{"compound": "W3Ni", "space_group": "Pm-3m", "method": "PBEsol", "volume per atom [Å³/atom]": 14.4}
{"compound": "ZrTiAs2", "space_group": "P3m1", "system": "P3m1-ordered, unlike-pair fraction 23%", "method": "BLYP", "formation energy per atom [eV atom⁻¹]": -0.99}
{"compound": "ZB InAs", "system": "ε_[001] = -1%, uniaxial", "method": "r²SCAN", "volume per atom [Å³/atom]": 28.4, "measured": "unstrained InAs (F-43m): volume 27.79 Å³/atom (diffraction)"}
{"compound": "Na3LiS4", "space_group": "P-6m2", "system": "ε_[0001] = -1%, uniaxial", "method": "PBEsol", "remark": "without LO-TO splitting", "top zone-centre optical mode [cm-1]": 468}
{"compound": "calcite CaCO3", "space_group": "R-3c", "system": "+1.6% biaxial strain in the (0001) plane", "method": "r²SCAN+D4", "volume per atom [Å³/atom]": 12.4, "measured": "unstrained CaCO3 (R-3c): volume 12.25 Å³/atom (diffraction)"}
{"compound": "Ba2VGa3O8", "space_group": "P2_1", "method": "PBE+U", "volume per atom [Å³/atom]": 16.6}
{"compound": "Ni3Ru4", "space_group": "C2/m", "method": "r²SCAN+rVV10", "remark": "doubtful: it includes the strain energy of another functional's geometry", "formation energy per atom [eV atom⁻¹]": 0.12}
{"compound": "InGaAl3N5", "space_group": "R3m", "system": "+1% equibiaxial strain in (0001)", "method": "r²SCAN", "electron band mass [m₀]": 0.23}